{"formula": "BiScSe2", "sg": "R-3m, no. 166", "xc": "r2SCAN+rVV10", "reflectivity difference ΔR between polarisations at λ = 633 nm [points]": 12, "mean interband contribution to Im ε between 800 and 2500 nm": 1.5, "⟨σ_abs⟩/V over the 700–1350 nm band for a small sphere in H₂O [μm² per μm³]": 11.6, "⟨σ_abs⟩/V over the 400–700 nm band for a small sphere in H₂O [μm² per μm³]": 14.2}
{"formula": "CaPt3O6", "sg": "C2/m", "xc": "DFT-HSE06", "calculated VBM–CBM gap [eV]": 2.58}
{"formula": "CoNi2Pd", "sg": "P4/mmm, no. 123", "xc": "DFT-r2SCAN", "largest atom-resolved magnetic moment [μ_B]": 2.12, "saturation magnetization [T]": 0.96, "absolute value of the spin polarization at EF [%]": 72, "energy of the lowest non-ferromagnetic order relative to the ferromagnetic state [meV per magnetic atom]": 85}
{"formula": "rutile SnO2", "sg": "P4_2/mnm, no. 136", "case": "temperature: 300", "xc": "DFT-r2SCAN", "c-axis lattice thermal conductivity at room temperature from the Boltzmann transport equation with r2SCAN [W m⁻¹ K⁻¹]": 59.81, "expt.": "thermal conductivity 98 W/(m K) (along c, 300 K)"}
{"formula": "Ba2Hg(BO3)2", "sg": "Pnnm, no. 58", "xc": "r2SCAN0", "calculated VBM–CBM gap [eV]": 5.24}
{"formula": "CaLaO2", "sg": "I41/amd", "xc": "DFT-r2SCAN", "bulk modulus K [GPa]": 123}
{"formula": "Li2MgSnTe4", "sg": "I-4, no. 82", "case": "(1 0 0) surface", "xc": "r2SCAN+rVV10", "surface energy γ [J/m^2]": 0.49}
{"formula": "Ca2Pd4Sn3", "sg": "Cmce, no. 64", "xc": "r2SCAN, for the best-conducting or the mean polarisation", "remark": "above a zero of ε1 at 3.14 eV that is too damped to count", "first plasmon energy Ep (best-conducting or mean polarisation) [eV]": 12.44}
{"formula": "NaBa2Nb4O12", "sg": "P4/mmm, no. 123", "xc": "DFT-r2SCAN", "shear modulus μ [GPa]": 113, "elastic modulus [GPa]": 284}
{"formula": "cubic SrTiO3", "sg": "Pm-3m, no. 221", "case": "(1 0 0) surface", "xc": "DFT-r2SCAN", "VBM depth below vacuum [eV]": 4.22, "expt.": "SrTiO3 (cubic perovskite, Pm-3m): ionisation energy 7.5 eV ((001) face, photoelectron spectroscopy)"}
{"formula": "luzonite-type In0.25Ga0.75P", "xc": "DFT-r2SCAN", "average volume per atom [Å3/atom]": 21.6}
{"formula": "TbFe6Ge4", "sg": "R-3m", "xc": "DFT-r2SCAN", "shear modulus μ [GPa]": 63, "elastic modulus [GPa]": 164}
{"formula": "BiTaNb2S6", "sg": "P6_322, no. 182", "xc": "DFT-HSE06", "magnetic moment per atom [μ_B/atom]": 0.00}
{"formula": "K4Zn2Sn12Ge9", "sg": "P42/mmc", "xc": "DFT-r2SCAN", "calculated VBM–CBM gap [eV]": 0.43}
{"formula": "CsNiO2", "sg": "Cmce", "xc": "r2SCAN+U", "largest atom-resolved magnetic moment [μ_B]": 1.78, "saturation magnetization [T]": 0.00, "energy of the lowest non-ferromagnetic order relative to the ferromagnetic state [meV per magnetic atom]": -138.9}
{"formula": "MgNiO2", "sg": "Fd-3m", "xc": "r2SCAN+U", "bulk modulus K [GPa]": 189}